{"compound": "ZrPdSi", "space_group": "Pnma", "method": "r2SCAN", "cell volume per atom [A^3/atom]": 16.4}
{"compound": "K2PI5", "space_group": "I4mm", "method": "mBEEF", "cell volume per atom [A^3/atom]": 44.4}
{"compound": "Mg2Si", "space_group": "Fm-3m", "method": "revTPSS", "cell volume per atom [A^3/atom]": 21.2, "expt.": "volume 21.22 Å³/atom (diffraction)"}
{"compound": "CaPdGeSi2", "space_group": "I4mm", "method": "LDA", "cell volume per atom [A^3/atom]": 17.7}
{"compound": "K2SICl3Br2", "space_group": "Fmm2", "method": "MACE-MPA-0+D3(BJ) (machine-learned potential)", "cell volume per atom [A^3/atom]": 30.1}
{"compound": "IrPt3Rh4", "space_group": "R-3m", "system": "at 3 GPa", "method": "HSE03", "cell volume per atom [A^3/atom]": 14.1}
{"compound": "V2NbFe", "space_group": "P4/mmm", "method": "PBEsol", "cell volume per atom [A^3/atom]": 13.4}
{"compound": "YAgOSe", "space_group": "R-3m", "method": "MACE-MPA-0 (machine-learned potential)", "cell volume per atom [A^3/atom]": 19.1}
{"compound": "Zn3Ga2Se6", "space_group": "R3", "system": "+1% [0001] uniaxial strain", "method": "LDA", "cell volume per atom [A^3/atom]": 22.6}
{"compound": "Pt6GaSb", "space_group": "Fm-3m", "method": "SG4", "cell volume per atom [A^3/atom]": 15.5}
{"compound": "YPdLi4", "space_group": "F-43m", "method": "r2SCAN+SOC", "cell volume per atom [A^3/atom]": 17.4}
{"compound": "SnF2Cl2", "space_group": "P2/c", "system": "at 4.5 GPa", "method": "HSE06+D3(BJ)", "cell volume per atom [A^3/atom]": 17.7}
{"compound": "SrAlInSnO6", "space_group": "R3", "method": "PBEsol", "cell volume per atom [A^3/atom]": 12.2}
{"compound": "Zn5S2SeTe2", "space_group": "Cm", "system": "-2% biaxial strain in the (001) plane", "method": "r2SCAN", "cell volume per atom [A^3/atom]": 23.0}
{"compound": "AgAuCd2Ga2Te6", "space_group": "P1", "method": "r2SCAN", "cell volume per atom [A^3/atom]": 32.0}
{"compound": "barium peroxide", "space_group": "I41/amd", "method": "LDA", "cell volume per atom [A^3/atom]": 22.7, "expt.": "BaO2 (I4/mmm): volume 16.33 Å³/atom (diffraction)"}
{"compound": "CrNi2Ag", "space_group": "P4/mmm", "method": "r2SCAN+rVV10", "cell volume per atom [A^3/atom]": 12.1}
{"compound": "Sc2SbAsO6", "space_group": "R3m", "method": "r2SCAN+D3(BJ)", "cell volume per atom [A^3/atom]": 14.5}
{"compound": "CrB-type YSi", "space_group": "Cmcm", "system": "-4.5% uniaxial strain along [010]", "method": "LDA", "cell volume per atom [A^3/atom]": 19.9}
{"compound": "AuRhO2", "space_group": "P63/mmc", "method": "SevenNet-l3i5 (machine-learned potential)", "cell volume per atom [A^3/atom]": 13.3}
{"compound": "Ti2ZnGe3", "space_group": "Amm2", "method": "HSE06", "cell volume per atom [A^3/atom]": 15.6}
{"compound": "PdAu2Cu9", "space_group": "P-3m1", "method": "r2SCAN+SOC", "cell volume per atom [A^3/atom]": 12.8}
{"compound": "rock salt strontium polonide", "method": "r2SCAN", "cell volume per atom [A^3/atom]": 40.3, "expt.": "volume 39.23 Å³/atom (diffraction)"}
{"compound": "Sc2In2AlN5", "space_group": "R-3m", "system": "at 1.5 GPa", "method": "PET-OMat-S+D3(BJ) (machine-learned potential)", "cell volume per atom [A^3/atom]": 11.1}
{"compound": "Ti2InC", "space_group": "R3m", "method": "HSE12s", "cell volume per atom [A^3/atom]": 14.8}
{"compound": "Nb3Rh", "space_group": "Pm-3n", "system": "biaxially strained by -0.75% in the (001) plane", "method": "HSE06", "cell volume per atom [A^3/atom]": 16.6, "expt.": "unstrained Nb3Rh (Pm-3n): volume 16.73 Å³/atom (diffraction)"}
{"compound": "CuC2N3", "space_group": "Cmcm", "method": "LDA", "cell volume per atom [A^3/atom]": 12.0}
{"compound": "ditungsten boride", "space_group": "I4/mcm", "system": "biaxially strained by +1.5% in the (110) plane", "method": "PBEsol", "cell volume per atom [A^3/atom]": 12.4, "expt.": "unstrained W2B (I4/mcm): volume 12.26 Å³/atom (diffraction)"}
{"compound": "Ti2Sn2TeS3Se4", "space_group": "P1", "method": "r2SCAN", "cell volume per atom [A^3/atom]": 30.3}
{"compound": "rock salt potassium fluoride", "system": "biaxially strained by -0.8% in the (111) plane", "method": "r2SCAN", "cell volume per atom [A^3/atom]": 18.6, "expt.": "unstrained KF (Fm-3m): volume 19.11 Å³/atom (diffraction)"}
{"compound": "MgZrIrIn", "space_group": "F-43m", "system": "+3% uniaxial strain along [110]", "method": "LDA", "cell volume per atom [A^3/atom]": 17.4}
{"compound": "LiRuF6", "space_group": "R-3", "method": "HSE06", "cell volume per atom [A^3/atom]": 13.8}